Sn3CaTe4 in Cmmm, No. 65
functional: HSE06
electronic part of the relative permittivity (εel): 22.8
optical refractive index: 4.78
refractive index anisotropy (Δn): 0.259
R (below Eg): 0.428
high-frequency polarizability α∞: 53.9 Å³ per formula unit

Nb6SrO16 in Amm2, No. 38
functional: r2SCAN
remark: has imaginary modes
electronic part of the relative permittivity (εel): 5.73
optical refractive index: 2.39
refractive index anisotropy (Δn): 0.367
R (below Eg): 0.169
high-frequency polarizability α∞: 43.4 Å³ per formula unit
maximum polar LO phonon wavenumber: 942 cm-1

Sr2Fe3O3S2 in Pbam
functional: HSE06
electronic part of the relative permittivity (εel): 5.36
optical refractive index: 2.31
refractive index anisotropy (Δn): 0.035
R (below Eg): 0.157
high-frequency polarizability α∞: 21.0 Å³ per formula unit

PtNa2H4 in I4/mmm, No. 139
functional: HSE06
electronic part of the relative permittivity (εel): 3.20
optical refractive index: 1.79
refractive index anisotropy (Δn): 0.048
R (below Eg): 0.080
high-frequency polarizability α∞: 9.09 Å³ per formula unit

zincochromite (zinc chromite)
functional: r2SCAN+U and HSE06
electronic part of the relative permittivity (εel): 4.38
ε0 − ε∞: 4.81
optical refractive index: 2.09
refractive index anisotropy (Δn): 0.000
R (below Eg): 0.125
high-frequency polarizability α∞: 9.14 Å³ per formula unit

tetragonal BiOCl in P4/nmm
functional: r2SCAN and r2SCAN+rVV10
electronic part of the relative permittivity (εel): 5.57
ε0 − ε∞: 35.6
optical refractive index: 2.36
refractive index anisotropy (Δn): 0.281
R (below Eg): 0.164
high-frequency polarizability α∞: 8.03 Å³ per formula unit
measured: refractive index 2.15 (tetragonal, E0_1 type, at 589 nm), size of the birefringence 0.03 (bismoclite, at 589 nm)

C7H5KO5S in P-1
functional: r2SCAN and r2SCAN+rVV10
electronic part of the relative permittivity (εel): 2.72
ε0 − ε∞: 1.55
optical refractive index: 1.65
refractive index anisotropy (Δn): 0.321
R (below Eg): 0.060
high-frequency polarizability α∞: 18.0 Å³ per formula unit

tin selenide (SnSe) in P2_1/m, No. 11
functional: r2SCAN and r2SCAN+rVV10
electronic part of the relative permittivity (εel): 17.4
ε0 − ε∞: 35.1
optical refractive index: 4.17
refractive index anisotropy (Δn): 0.580
R (below Eg): 0.376
high-frequency polarizability α∞: 10.8 Å³ per formula unit
measured: SnSe (Pnma): electronic permittivity 18 (single crystal, along b, 295 K, far-infrared reflectance); SnSe (orthorhombic distorted rock salt, Pnma): refractive index 3.9 (300 K)

WCa2N3 in P-1, No. 2
functional: HSE06
electronic part of the relative permittivity (εel): 5.65
optical refractive index: 2.38
refractive index anisotropy (Δn): 0.298
R (below Eg): 0.166
high-frequency polarizability α∞: 13.3 Å³ per formula unit

MoAgTeO6 in P-31c, No. 163
functional: r2SCAN and HSE06
electronic part of the relative permittivity (εel): 5.09
ε0 − ε∞: 8.21
optical refractive index: 2.26
refractive index anisotropy (Δn): 0.492
R (below Eg): 0.149
high-frequency polarizability α∞: 16.7 Å³ per formula unit

indium phosphate (InPO4) in Pnma, No. 62
functional: HSE06
electronic part of the relative permittivity (εel): 2.92
optical refractive index: 1.71
refractive index anisotropy (Δn): 0.016
R (below Eg): 0.069
high-frequency polarizability α∞: 6.95 Å³ per formula unit
measured: InPO4 (orthorhombic, Cmcm): refractive index 1.608 (least principal value)

ZnTl2I4 in P2_1, No. 4
functional: HSE06
electronic part of the relative permittivity (εel): 4.82
optical refractive index: 2.20
refractive index anisotropy (Δn): 0.052
R (below Eg): 0.140
high-frequency polarizability α∞: 36.2 Å³ per formula unit

SnBS3 in P2_1/c, No. 14
functional: HSE06
electronic part of the relative permittivity (εel): 6.80
optical refractive index: 2.61
refractive index anisotropy (Δn): 0.444
R (below Eg): 0.199
high-frequency polarizability α∞: 16.5 Å³ per formula unit

Sc2W3O12 in Pbcn
functional: HSE06
electronic part of the relative permittivity (εel): 2.84
optical refractive index: 1.69
refractive index anisotropy (Δn): 0.026
R (below Eg): 0.065
high-frequency polarizability α∞: 28.4 Å³ per formula unit

scheelite-type potassium periodate
functional: r2SCAN
electronic part of the relative permittivity (εel): 2.64
ε0 − ε∞: 3.09
optical refractive index: 1.63
refractive index anisotropy (Δn): 0.032
R (below Eg): 0.057
high-frequency polarizability α∞: 8.71 Å³ per formula unit
measured: refractive index 1.6205 (tetragonal, at 589 nm)

Mg4CaS5 in C2/m, No. 12
functional: r2SCAN
electronic part of the relative permittivity (εel): 4.89
ε0 − ε∞: 10.2
optical refractive index: 2.21
refractive index anisotropy (Δn): 0.006
R (below Eg): 0.142
high-frequency polarizability α∞: 25.2 Å³ per formula unit

AlAgSiSe4 in I-4, No. 82
functional: HSE06
electronic part of the relative permittivity (εel): 5.75
optical refractive index: 2.40
refractive index anisotropy (Δn): 0.011
R (below Eg): 0.169
high-frequency polarizability α∞: 25.6 Å³ per formula unit

Sc2BaF8 in C2/m, No. 12
functional: HSE06
electronic part of the relative permittivity (εel): 2.55
optical refractive index: 1.60
refractive index anisotropy (Δn): 0.028
R (below Eg): 0.053
high-frequency polarizability α∞: 11.0 Å³ per formula unit

CrSbF10 in P2_1/c, No. 14
functional: HSE06
electronic part of the relative permittivity (εel): 2.31
optical refractive index: 1.52
refractive index anisotropy (Δn): 0.005
R (below Eg): 0.043
high-frequency polarizability α∞: 11.2 Å³ per formula unit

RuGdO4 in P-1, No. 2
functional: r2SCAN and HSE06
electronic part of the relative permittivity (εel): 7.26
ε0 − ε∞: 26.0
optical refractive index: 2.69
refractive index anisotropy (Δn): 0.290
R (below Eg): 0.210
high-frequency polarizability α∞: 11.9 Å³ per formula unit

sodium sulfite (Na2SO3) in P-3, No. 147
functional: HSE06
electronic part of the relative permittivity (εel): 2.39
optical refractive index: 1.55
refractive index anisotropy (Δn): 0.053
R (below Eg): 0.046
high-frequency polarizability α∞: 5.89 Å³ per formula unit
measured: refractive index 1.565 (hexagonal, at 589 nm, anisotropic crystal)

GaGeO3 in P-31m
functional: HSE06
electronic part of the relative permittivity (εel): 3.54
optical refractive index: 1.88
refractive index anisotropy (Δn): 0.064
R (below Eg): 0.093
high-frequency polarizability α∞: 6.80 Å³ per formula unit

3R-RhCuO2
functional: r2SCAN
electronic part of the relative permittivity (εel): 9.72
ε0 − ε∞: 1.58
optical refractive index: 3.12
refractive index anisotropy (Δn): 0.273
R (below Eg): 0.264
high-frequency polarizability α∞: 8.31 Å³ per formula unit

sodium tetrabromogallate (NaGaBr4) in Pnma, No. 62
functional: HSE06
electronic part of the relative permittivity (εel): 2.94
optical refractive index: 1.72
refractive index anisotropy (Δn): 0.016
R (below Eg): 0.069
high-frequency polarizability α∞: 17.4 Å³ per formula unit